Computed values

Cd5Mg2Se7 (R3m) / PBEsol / volume per atom 27.6 Å3/atom
Li4HF3 (Pm-3m) / PET-MAD-S 1.6+D3(BJ) (machine-learned potential) / volume per atom 7.8 Å3/atom
Sr2Ca4SeTe5 (#12) / PET-OMat-S (machine-learned potential) / volume per atom 33.4 Å3/atom
vacancy-ordered double perovskite Cs2PtCl6, +0.8% [110] uniaxial strain / PBEsol / volume per atom 29.6 Å3/atom; vs experimental value: unstrained Cs2PtCl6 (Fm-3m): volume 29.41 Å³/atom (diffraction)
PtCu2Al (#123) / SCAN+rVV10 / volume per atom 12.6 Å3/atom
CaAsP (#33) / HSE06 / volume per atom 28.9 Å3/atom
ZrPt2SSe5 (#156) / LDA / volume per atom 20.4 Å3/atom
LiSr2AuO4 (P4/mmm), +1% biaxial strain in the (001) plane / HSE06 / volume per atom 14.2 Å3/atom
ordered Sn0.5Ge0.5O2 (#82) / SevenNet-l3i5 (machine-learned potential) / volume per atom 19.9 Å3/atom
RuSe2 (#164) / optB88-vdW / volume per atom 20.5 Å3/atom; vs experimental value: RuSe2 (Pa-3): volume 17.41 Å³/atom (diffraction)
TiFePt2 (I4/mmm) / PET-OMat-S (machine-learned potential) / volume per atom 14.5 Å3/atom
W8Pt (#139), pressurized to 4 GPa / GAM / volume per atom 15.7 Å3/atom
Cs2LiRhF6 (#225) / rSCAN / volume per atom 15.7 Å3/atom
NbMoCr3C2 (#8), +2% [001] uniaxial strain / HSE06 / volume per atom 10.6 Å3/atom
SrFeAlSe4 (P4/nbm) / WC / volume per atom 25.6 Å3/atom
Ti2Nb3Ru5 (P4/mmm), at 5 GPa / PET-MAD-S 1.6 (machine-learned potential) / volume per atom 15.0 Å3/atom